First-principles data

[r2SCAN+D4] In2TeSe (Cm), As substituting for Se, 1 in 9: calculated largest energy gap near the Fermi level = 0.597 eV, calculated energy of the lowest unoccupied state relative to the highest occupied state = 0.000 eV
[PBEsol+D3(BJ)] β-GaSe (P63/mmc): calculated largest energy gap near the Fermi level = 0.894 eV, calculated energy of the lowest unoccupied state relative to the highest occupied state = 0.894 eV [measured: band gap 1.92 eV (powder, diffuse reflectance)]
[DD-RSH-CAM] PbZr2Ba3O9 (P-3m1, No. 164): calculated largest energy gap near the Fermi level = 5.630 eV, calculated energy of the lowest unoccupied state relative to the highest occupied state = 5.630 eV
[HISS+SOC] ordered In0.5Ga0.5P0.5Sb0.5 (Cm, No. 8): calculated largest energy gap near the Fermi level = 0.683 eV, calculated energy of the lowest unoccupied state relative to the highest occupied state = 0.683 eV